Calculated properties

formula	symmetry	system	theory	remark	formation energy from the elements [eV/atom]	experiment
barium titanate	P63/mmc, hexagonal	-	DFT (PBEsol)	-	-3.06	BaTiO3 (P4mm): formation enthalpy -3.424 eV/atom
NaLiTaNbO6	R3, rhombohedral	-	MACE-MPA-0 (machine-learned potential)	-	-2.72	-
BiPb2NbO6	Amm2, orthorhombic	-	MACE-MPA-0 (machine-learned potential)	-	-1.77	-
Zn4SiIBr3	P-43m, cubic	-	PET-OMat-S (machine-learned potential)	-	-0.13	-
1T-SnSSe	-	-	DFT-LDA	-	-0.46	-
cubic strontium chloride	-	-	DFT (PBE)	-	-2.55	formation enthalpy -828.9 kJ/mol, or -2.864 eV/atom (cubic, 298 K)
WMoO6	P4/mmm, tetragonal	-	DFT-LDA	doubtful: it includes the strain energy of another functional's geometry	-2.32	-
Ag2CuAl	I-4m2, tetragonal	-	PET-MAD-S 1.6 (machine-learned potential)	-	-0.01	-
In6GaNAs6	R3m, rhombohedral	-	DFT (PBEsol)	-	-0.02	-
HfZrWMo3	R3m, rhombohedral	-	DFT (PBEsol)	-	-0.14	-
WSiC2	P3m1	P3m1 order with 25% unlike pairs	DFT (PBE)	doubtful: it includes the strain energy of another functional's geometry	0.20	-
SiGa	I-4m2, tetragonal	-	WC	-	0.22	-
Tl2BrCl	P4/mmm, tetragonal	-	r²SCAN+rVV10	doubtful: it includes the strain energy of another functional's geometry	-1.15	-
copper thiophosphate	Pm, monoclinic	-	DFT (PBEsol)	-	-0.22	-
Al2AsSb	P-4m2, tetragonal	-	MACE-MPA-0 (machine-learned potential)	-	-0.29	-
SrTiO3	P4mm	-	DFT-LDA	-	-3.60	SrTiO3 (Pm-3m): formation enthalpy -1671 kJ/mol (298 K, Kubaschewski's thermochemical tables)
Ba3Sn2	P43212, tetragonal	-	PBE+D3(BJ)	-	-0.69	-
GeHf5N8	R-3m, rhombohedral	-	PET-OMat-S (machine-learned potential)	-	-1.33	-
vanadium nitride	P63/mmc, hexagonal	-	PET-MAD-S 1.6 (machine-learned potential)	-	-1.26	VN (cubic, Fm-3m): formation enthalpy -217 kJ/mol
Sn3SiGe2O12	P2, monoclinic	-	DFT (PBEsol)	doubtful: it includes the strain energy of another functional's geometry	-1.66	-
Nb2CSn MAX phase	-	-	DFT-LDA	doubtful: it includes the strain energy of another functional's geometry	-0.52	-
Mg2PBr	R3m	-	vdW-DF-cx	-	-0.84	-
Cu2GaAlTe4	I-4	-	PET-MAD-S 1.6 (machine-learned potential)	-	-0.40	-
HgBe3S2Se2	P3m1, trigonal	-	WC	-	-0.68	-